Simulation summary

AgIn2SbTe2 (I-4m2) by r2SCANh -> net moment 0.00 μB per atom
MoGeAs (C2/m), (20-1) surface by RPBE (remark: on (20−1), next to Ge) -> barrier to splitting gaseous H2 in RPBE 0.568 eV, transition-state energy for splitting H2 in RPBE 0.57 eV, energy of H2's fragments side by side in RPBE -0.42 eV
Mg$_2$Si (dimagnesium silicide) (Fm$\bar{3}$m) by HSE06 with spin-orbit coupling where it matters, averaged at 300 K, over all directions -> mean hole mass in HSE06 0.41 mₑ [experiment: hole mass = 0.9 m_e (CaF2 type, single value for the two degenerate upper valence bands)]
Sr$_3$Ga$_2$O$_6$ (P1) by hybrid DFT (HSE06) -> calculated least direct gap 4.54 eV, calculated band gap with spin-orbit coupling 4.54 eV
NaSi (sodium monosilicide) (C2/c), (100) surface plane by DFT (r2SCAN) -> ionization potential 3.30 eV
Mn$_7$Sb$_{10}$O$_{18}$I$_8$ (P$\bar{1}$) by r2SCAN+U+rVV10 -> density 5.24 g/cm³, energy above competing phases 1 meV/atom
TcRu3 (P63/mmc), (10-10) surface by DFT (r2SCAN) -> surface energy 3.01 J/m²
Hf4NbN4 (I4/m), (001) surface by DFT (r2SCAN) -> work function 2.87 eV
Cs$_2$LiVO$_4$ (Cmc2$_1$) by r2SCAN+rVV10 -> volume 18.4 Å³ per atom [experiment: volume = 19.02 Å³/atom (diffraction)]
Ac3N2 (R-3m) by r2SCAN+D4 -> bulk modulus 54 GPa
Ag$_2$HgGeTe$_4$ (I$\bar{4}$) by DFT (r2SCAN) -> energy of the cheapest swap of two unlike atoms 0.14 eV
Ti$_3$Al$_7$ (C2/m) by DFT (r2SCAN) -> net moment 0.00 μB per atom
Ag2MgSnSeS3 (Cm), neutral Se vacancy, Se-rich by r2SCAN+rVV10 -> defect formation energy 1.70 eV
PdSe (palladium monoselenide) (P4$_2$/m), (121) surface plane, slab: large by RPBE -> adsorption energy of S by RPBE -0.16 eV
CdNi$_7$C$_{32}$O$_{32}$ (R3) by G0W0 with spin-orbit coupling -> calculated band gap 4.30 eV
Ni$_6$Zn$_2$B (Fm$\bar{3}$m) by DFT (PBEsol) -> shear modulus 64 GPa, Young's modulus 172 GPa
Sr$_4$CoNbO$_8$ (Cmmm) by DFT (r2SCAN) -> shear modulus 83 GPa, Young's modulus 208 GPa
Zr$_8$N (P$\bar{3}$m1), spin polarisation off by DFT (r2SCAN) -> energy of formation -0.45 eV per atom
LiSrYS$_3$ (C2/m) by DFT (r2SCAN) -> volume 22.6 Å³ per atom
GdMnGe (P4/nmm) by DFT (r2SCAN) -> density 7.69 g/cm³, energy above competing phases -73 meV/atom, cohesive energy 4.41 eV/atom, states at Fermi level 0.35 per eV per atom
NaMg$_{30}$AlO$_{32}$ (P4/mmm) by DFT (r2SCAN) -> net moment 0.00 μB per atom
Ca$_2$CdS$_3$ (Fdd2) by DFT (r2SCAN) -> bulk modulus 47 GPa
La$_2$PI$_2$ (P$\bar{3}$m1) by r2SCAN+D4 -> elongation of the equilibrium shape 1, flatness of the equilibrium shape 6.01, share of the equilibrium shape on its main form of face 73 %, formation energy of a 5 nm particle -1.751 eV per atom
SbS (Pbcn) by r2SCAN+D4 -> density 4.89 g/cm³, energy above competing phases 15 meV/atom
UCo$_2$Si$_2$(103) (I4/mmm) by DFT (r2SCAN) -> work function 4.00 eV
ZnXe7I8F56 (C2/m) by hybrid DFT (HSE06) -> calculated band gap 4.85 eV
Cu$_2$GaTe$_3$ (Cc) by RPBE (remark: relaxed again to a volume 9% larger than its try's) -> adsorption energy of H by RPBE 0.40 eV
NdSbO4 (P21/c) by DFT (r2SCAN) -> energy of formation -2.56 eV per atom
chalcopyrite copper gallium ditelluride (I$\bar{4}$2d), compare: mixture by DFT (PBEsol) -> volume in PBEsol 26.76 Å³ per atom, formation energy in PBEsol -0.234 eV per atom [experiment: formation enthalpy = -168.2 kJ/mol, or -0.4358 eV/atom]
Ta$_4$Pd (P4/nmm) by DFT (r2SCAN) -> shear modulus 72 GPa, Young's modulus 193 GPa
GeS (germanium(II) sulfide) (Cmcm) by hybrid DFT (HSE06) -> calculated least direct gap 0.57 eV, calculated band gap with spin-orbit coupling 0.37 eV [experiment: GeS (Pnma): smallest direct gap = 1.7 eV (single crystal, 20 K, photoreflectance); GeS (orthorhombic): band gap = 1.6 eV (indirect)]
Be$_8$Cd$_7$PbSn$_{16}$P$_{32}$ (P$\bar{4}$) by r2SCANh -> energy of formation -0.18 eV per atom